DFT results

LiMnAlAs2 (P-4m2) by r2SCAN → ΔEf -0.60 eV atom⁻¹
USeS (Pnma, #62) by PBE → ΔEf -1.30 eV atom⁻¹
Rb2TlFeF6 (Fm-3m, #225) by r2SCAN+U → ΔEf -2.69 eV atom⁻¹
FeB2O4 (C2) by r2SCAN+U → ΔEf -2.31 eV atom⁻¹
KNbSe3 (Cmc2_1, #36) by r2SCAN+rVV10 → ΔEf -1.09 eV atom⁻¹
NiMnWO6 (P-31c, #163) by PBE → ΔEf -1.62 eV atom⁻¹
Ni2MnGa (Fm-3m, #225) by r2SCAN → ΔEf -0.38 eV atom⁻¹; vs observed: formation enthalpy = -119 kJ/mol (give or take 0.04, by high-temperature direct reaction calorimetry)
manganese monobromide (C2/m, #12) by r2SCAN+U → ΔEf -0.67 eV atom⁻¹
IrSeI (C2/m, #12) by optB86b-vdW → ΔEf -0.14 eV atom⁻¹
lithium tetrafluoronickelate(II) (P1, #1) by r2SCAN → ΔEf -2.75 eV atom⁻¹
AgFeCl5 (P21/m) by r2SCAN+rVV10 → ΔEf -0.85 eV atom⁻¹
Li2Ni3CuGe2 (P-4m2, #115) by r2SCAN → ΔEf -0.27 eV atom⁻¹
ordered ScGa0.5Al0.5 (Amm2, #38) by r2SCAN → ΔEf -0.55 eV atom⁻¹
CsKAg3Te4 (I4/mmm, #139), non-spin-polarized by r2SCAN+rVV10 → ΔEf -0.52 eV atom⁻¹
TiNb (Cmmm) by PBE → ΔEf 0.04 eV atom⁻¹
La2MgO4 (Cmce) by r2SCAN → ΔEf -3.44 eV atom⁻¹
LiPbVO4 (Fdd2, #43) by r2SCAN → ΔEf -2.18 eV atom⁻¹
BaHf2O5 (Cmmm, #65) by PBE → ΔEf -3.29 eV atom⁻¹
LuBi2O4I (P4/mmm, #123) by optB86b-vdW → ΔEf -2.03 eV atom⁻¹
CsMnF4 (R-3) by PBE → ΔEf -2.61 eV atom⁻¹
Au4AlSn5 (P3m1) by r2SCAN → ΔEf -0.12 eV atom⁻¹
NO2I (P2_1/m, #11) by r2SCAN+D4 → ΔEf -0.06 eV atom⁻¹
SrCaCu (Pnma, #62) by PBE → ΔEf -0.04 eV atom⁻¹
Nb2ReB2 (P4/mbm, #127) by r2SCAN → ΔEf -0.73 eV atom⁻¹
orthorhombic magnesium tin nitride by r2SCAN → ΔEf -0.50 eV atom⁻¹
Cs2RuO4Cl2 (R3m, #160) by r2SCAN → ΔEf -1.35 eV atom⁻¹
KCuSe (P2_1/c, #14) by r2SCAN+rVV10 → ΔEf -0.74 eV atom⁻¹
ScRhBi (P-62m, #189) by r2SCAN → ΔEf -0.69 eV atom⁻¹
MnVF7 (C2/m, #12) by r2SCAN+U → ΔEf -2.87 eV atom⁻¹
samarium manganite (P6_3cm, #185) by HSE06 → ΔEf -2.78 eV atom⁻¹
IrI2Cl (C2/m, #12) by r2SCAN+rVV10 → ΔEf -0.37 eV atom⁻¹
CaCuSi (P6_3/mmc, #194) by r2SCAN → ΔEf -0.42 eV atom⁻¹